{"formula": "HgZnSi2P4", "sg": "I-4", "xc": "r²SCAN", "bulk modulus B [GPa]": 89}
{"formula": "Fe2Rh5Si", "sg": "Pbam", "xc": "r²SCAN", "bulk modulus B [GPa]": 236}
{"formula": "Ca4GeO6 (11-20)", "sg": "R-3c", "xc": "r²SCAN", "surface energy [J m-2]": 1.05}
{"formula": "CrPSe2S2", "sg": "C2/m", "xc": "r²SCAN+rVV10", "formation enthalpy [eV per atom]": -0.51}
{"formula": "MnTa3Se8 (manganese tantalum selenide)", "sg": "P-3m1", "xc": "r²SCAN+rVV10", "remark": "the magnetic order is undecided", "largest atom-resolved magnetic moment [μB]": 3.92, "μ_0M_s [T]": 0.00, "abs(P(EF)) [%]": 0.00, "energy change from FM to the most stable non-FM ordering [meV per magnetic atom]": -1}
{"formula": "Ni4CoO8 (nickel cobalt oxide)", "sg": "C2/m", "xc": "HSE06", "static dielectric constant": 11.1}
{"formula": "L10 FeNi", "sg": "P4/mmm", "experiment": "volume = 11.49 Å³/atom (diffraction)", "xc": "r²SCAN", "V/N [A^3/atom]": 11.1}
{"formula": "Sm2Ru intermetallic", "sg": "Pnma", "xc": "r²SCAN, with independent particles", "thin-film extinction coefficient (k) at λ = 193 nm": 2.11, "index of refraction of the film at 193 nm": 1.06, "thickness giving an optical density (OD) of 3 at a wavelength of 193 nm [nm]": 53}
{"formula": "Ca3In4O9 (calcium indium oxide)", "sg": "Cmm2", "case": "gap: HSE06, wavelength: 193, period: 100, width: 30, height: 150", "xc": "Meep, on r²SCAN with the gap of HSE06", "WGP ER (λ = 193 nm) [dB]": 12.1, "wire-grid transmittance T at λ = 193 nm [%]": 49}
{"formula": "CuMg2InSe4", "sg": "I-4", "xc": "r²SCAN", "V/N [A^3/atom]": 25.4}
{"formula": "CdGaSbS", "sg": "R3m", "xc": "HSE06", "largest principal value of the lattice thermal conductivity tensor at 300 K (HSE06, phonon BTE) [W m-1 K-1]": 11.95}
{"formula": "Mg3Au2Hg intermetallic", "sg": "P4/mmm", "xc": "r²SCAN, from the optical spectrum", "free-carrier plasma energy [eV]": 8.63}
{"formula": "CaTm2O4", "sg": "Fd-3m", "xc": "r²SCAN", "BTE-calculated LTC along the a axis at 600 K using r2SCAN [W m-1 K-1]": 7.19, "r2SCAN lattice thermal conductivity κL in the b direction at 600 K from the phonon Boltzmann equation [W m-1 K-1]": 7.19, "phonon thermal conductivity along the c axis at 600 K from r2SCAN Boltzmann transport calculations [W m-1 K-1]": 7.19, "phonon mean free path at 50% cumulative lattice thermal conductivity at 600 K (BTE, r2SCAN) [nm]": 73.3, "mean κ_lat at 600 K with no phonon–isotope scattering (r2SCAN phonon BTE) [W m-1 K-1]": 7.20, "four-phonon contribution to the total scattering rate of heat-carrying phonons at 600 K (BTE, r2SCAN) [%]": 7.0}
{"formula": "ZnGeAsP", "sg": "I212121", "xc": "HSE06", "theoretical band gap [eV]": 1.65}
{"formula": "half-Heusler ZrRhSb (111)", "xc": "r²SCAN", "remark": "may be polar", "surface energy [J m-2]": 1.87}
{"formula": "tetragonal BiOBr", "sg": "P4/nmm", "experiment": "volume = 20.64 Å³/atom (diffraction)", "xc": "HSE06+D3", "V/N [A^3/atom]": 20.0}
{"formula": "huntite (CaMg3(CO3)4)", "xc": "HSE06", "theoretical smallest direct gap [eV]": 7.04}
{"formula": "CaGeTe2", "sg": "P4/mmm", "xc": "HSE06", "V/N [A^3/atom]": 29.7}
{"formula": "Ba2GeAs2", "sg": "P21/c", "xc": "r²SCAN+rVV10", "bulk modulus B [GPa]": 39}
{"formula": "Rb2Te2 (rubidium telluride)", "sg": "Pbam", "case": "(031) facet", "xc": "r²SCAN", "surface energy [J m-2]": 0.22}
{"formula": "Na2HgGeTe4", "sg": "I-42m", "xc": "r²SCAN", "formation enthalpy [eV per atom]": -0.51}
{"formula": "Al4B6O15", "sg": "R3", "xc": "HSE06", "theoretical smallest direct gap [eV]": 7.93, "density [g cm⁻³]": 2.79, "E_compound − E_competing phases [meV atom⁻¹]": -5}
{"formula": "Bi4In2S9 (bismuth indium sulfide)", "sg": "P-3c1", "xc": "HSE06+D3", "theoretical smallest direct gap [eV]": 1.24, "density [g cm⁻³]": 6.09, "E_compound − E_competing phases [meV atom⁻¹]": 85}
{"formula": "LiLuSe2", "sg": "R-3m", "xc": "HSE06", "theoretical band gap [eV]": 2.52}